First-principles data

β-silicon tetrabromide, at 1.5 GPa | r2SCAN+D3(BJ) | unit-cell parameter a 9.622 Å | b-axis lattice constant 6.428 Å | unit-cell edge length c 9.701 Å | crystallographic density Dx 3.932 g/cm3 | ⟨dNN⟩ 2.187 Å | shortest Br nearest-neighbour distance 2.185 Å [experiment: SiBr4 (P21/c): a = 10.132, b = 6.7, c = 10.239 Å (147 K, synchrotron X-ray powder diffraction, on the paper's own axes); SiBr4 (phase not stated) at ambient pressure: density = 3.292 g/cm³ (194 K, solid)]
SnPbSTe in R3m | rev-vdW-DF2 | unit-cell parameter a 4.354 Å | unit-cell edge length c 21.26 Å | crystallographic density Dx 6.930 g/cm3 | ⟨dNN⟩ 3.010 Å | shortest Pb nearest-neighbour distance 2.972 Å | maximum first-shell Pb–neighbour separation r_max 3.247 Å
LuV4Fe2Si6 in Immm | GGA-PBE | unit-cell parameter a 5.133 Å | b-axis lattice constant 8.091 Å | unit-cell edge length c 8.699 Å
NbZrSi2O8 in Amm2, at 1.5 GPa | GGA-PBEsol | unit-cell parameter a 3.627 Å | b-axis lattice constant 5.913 Å | unit-cell edge length c 11.92 Å | crystallographic density Dx 4.783 g/cm3 | ⟨dNN⟩ 1.850 Å | avg. NN distance at the Nb site (4 neighbors) 1.921 Å